{"formula": "strontium thiogallate", "sg": "Cccm, no. 66", "experiment": "SrGa2S4 (orthorhombic layered, Fddd): band gap = 3.93 eV (powder, UV-vis-NIR diffuse reflectance)", "xc": "HSE06", "computed band-gap energy [eV]": 3.9}
{"formula": "Ga₆Ra₅O₁₄", "sg": "Cmc2₁, no. 36", "xc": "HSE06", "computed band-gap energy [eV]": 4.0}
{"formula": "ScSbS₃", "sg": "Pnma, no. 62", "xc": "HSE06", "computed band-gap energy [eV]": 2.1}
{"formula": "RbScO2", "sg": "P63/mmc", "xc": "r2SCANh", "computed band-gap energy [eV]": 4.9}
{"formula": "lanthanum silver oxysulfide", "sg": "P4/nmm, no. 129", "xc": "r2SCAN", "computed band-gap energy [eV]": 1.8}
{"formula": "InV2O5", "sg": "Cmcm", "xc": "HSE06", "computed band-gap energy [eV]": 0.0}
{"formula": "β-zinc orthoarsenite", "xc": "HSE06", "computed band-gap energy [eV]": 5.2}
{"formula": "BiCa₂F", "sg": "P2₁/c, no. 14", "xc": "DD-RSH-CAM with spin-orbit coupling", "computed band-gap energy [eV]": 1.3}
{"formula": "SmAgSe2", "sg": "P-421m", "xc": "HSE06", "remark": "4f levels left out", "computed band-gap energy [eV]": 1.8}
{"formula": "CrGaO₃", "sg": "C2/c, no. 15", "xc": "r2SCAN", "computed band-gap energy [eV]": 2.7}
{"formula": "MgIn2SnN4", "sg": "I-42m", "xc": "HSE06", "computed band-gap energy [eV]": 1.3}
{"formula": "Cu₂GaO₅B", "sg": "P2₁/c, no. 14", "xc": "r2SCANh", "computed band-gap energy [eV]": 3.0}
{"formula": "MnMg₃Te₄", "sg": "Pmm2, no. 25", "xc": "HSE06", "computed band-gap energy [eV]": 3.2}
{"formula": "SnSiTe3", "sg": "P21/c", "xc": "HSE06", "computed band-gap energy [eV]": 1.5}
{"formula": "CaZnC₂O₆", "sg": "R3̄, no. 148", "xc": "r2SCAN", "computed band-gap energy [eV]": 4.8}
{"formula": "orthorhombic lithium gallium selenide", "experiment": "band gap = 3.34 eV (single crystal, 298 K)", "xc": "r2SCAN", "computed band-gap energy [eV]": 2.7}
{"formula": "Ir₄TaMg₃", "sg": "Im3̄m, no. 229", "xc": "r2SCAN", "computed band-gap energy [eV]": 0.0}
{"formula": "InKSe₂", "sg": "I4̄2d, no. 122", "experiment": "InKSe2 (C2/c): optical gap = 2.71 eV (at an unstated temperature, from a Tauc plot of absorption, on a film)", "xc": "HSE06", "computed band-gap energy [eV]": 2.3}
{"formula": "InAu₂Ge", "sg": "Pmmn, no. 59", "xc": "r2SCAN", "computed band-gap energy [eV]": 0.0}